DFT results

SevenNet-0 (machine-learned potential) run on IrGe in #62 finished: volume = 15.9 Å³/atom; vs experimental value: volume = 15.37 Å³/atom (diffraction)
r2SCAN run on HfWTiN₃ in #164 finished: formation energy = -1.21 eV/atom
WC run on CaGeN in #129 (remark: doubtful: it includes the strain energy of another functional's geometry) finished: formation energy = -0.79 eV/atom
r2SCAN run on Na₂MgZrS₄ in #10 finished: static dielectric constant = 21.2
r2SCAN+rVV10 run on TaSn₃S₅Se₃ in #6 finished: formation energy = -0.66 eV/atom
WC run on Cu₃Sb in #194 finished: density of states within about 0.2 eV of the Fermi level = 0.273 states/eV per atom
GFN1-xTB (tight binding) run on InAlPAs in #156, -3% uniaxial deformation along [11̄00] finished: energy relative to the unstrained cell = 2.506 meV/atom, uniaxial stress, positive in tension = -0.831 GPa
optPBE-vdW run on GaBP₂ in #115, +0.5% uniaxial deformation along [001] finished: energy relative to the unstrained cell = 0.220 meV/atom, uniaxial stress, positive in tension = 0.909 GPa
DD-r2SCANH+SOC run on Li₂Ga₂Se₃Te in #5, +2% equibiaxial strain in (010), other strain components zero finished: calculated band gap = 3.17 eV
HSE06 run on CsAlS₂ in #15, +1.6% uniaxial deformation along [010] finished: calculated band gap = 4.39 eV
PBEsol run on Sr₂CaMoO₆ in #12 finished: hole mass (harmonic mean over directions) = 2.920 m_e, shear modulus (Hill average) = 50.17 GPa, Young's modulus (Hill average) = 132.5 GPa, Poisson's ratio (Hill average) = 0.320, longitudinal speed of sound in a polycrystal = 6.177 km/s
PBEsol run on Ba₂Nb₂O₇ in #12 finished: mean distance from the Ba site to its 6 nearest neighbours = 2.646 Å
rVV10 run on SiSbTe3 in P21/m finished: shear modulus (Hill average) = 8.85 GPa, Young's modulus (Hill average) = 24.22 GPa, Poisson's ratio (Hill average) = 0.369
PET-OMat-S (machine-learned potential) run on Bi₂ScAlO₆ in #148 finished: shear modulus (Hill average) = 76.67 GPa, Young's modulus (Hill average) = 190.1 GPa, elastic constant C11 = 252.3 GPa, elastic constant C12 = 85.07 GPa, elastic constant C13 = 53.33 GPa, elastic constant C33 = 216.8 GPa
PBEsol run on HfZnIn in P63/mmc finished: lowest optical phonon at the zone centre (negative if imaginary) = 42.61 cm⁻¹, resistivity from phonons at 300 K (in the basal plane) = 47.94 μΩ cm, resistivity from phonons at 300 K (along c) = 14.39 μΩ cm, electron-phonon coupling constant λ = 0.295, electrons' mean free path at 300 K = 8.392 nm
r2SCAN run on RbHBrI in #6 finished: mean electron effective mass = 0.39 m_e